Simulation summary

| Formula | Symmetry | System | Theory | V/N [A^3/atom] | experiment |
|---|---|---|---|---|---|
| rhombohedral KBiS₂ | R3m | at 3 GPa | DFT (r2SCAN) | 25.8 | KBiS2 (R-3m) at ambient pressure: volume = 27.18 Å³/atom (293 K, diffraction) |
| tetragonal HfSnS₄ | I-4 | - | DFT (r2SCAN) | 29.2 | - |
| monoclinic Zr₂TaNbO₈F₂ | P2 | - | OFR2 | 13.2 | - |
| orthorhombic Pd₃Ag | Cmmm | - | BEEF-vdW | 16.4 | - |
| monoclinic Zn₄AsPN₆ | Cm | +1% biaxial strain in the (010) plane | DFT (r2SCAN) | 11.1 | - |
| monoclinic Ta₅Au | C2/m | - | DFT (r2SCAN) | 17.9 | - |
| triclinic HfS₂BrCl | P1 | - | rVV10 | 25.1 | - |
| orthorhombic Au₃Pd | Fmmm | - | hybrid DFT (HSE06) | 16.8 | - |
| tetragonal Ca₂La₄Sn₂ON | I4/mmm | - | MS0 | 25.1 | - |
| AsSBr | P-1 | - | vdW-DF3-opt2 | 25.1 | - |
| Sn3Si5 | P-43m | - | DFT (LDA) | 24.1 | - |
| MgCd2S3 | Cmc21 | - | PET-MAD-S 1.6 (machine-learned potential) | 24.4 | - |
| D022 Pd₃In | - | +2% biaxial strain in the (110) plane | hybrid DFT (HSE06) | 16.3 | - |
| tetragonal MgGa₂SiAs₄ | I-42m | - | AM05 | 23.2 | - |
| orthorhombic Sr₂SnO₄ | Pbam | - | rigid-ion Morse (force field) | 15.1 | - |
| tetragonal Cs₂PbCl₂At₂ | I4/mmm | at 1.5 GPa | DFT (r2SCAN) | 42.0 | - |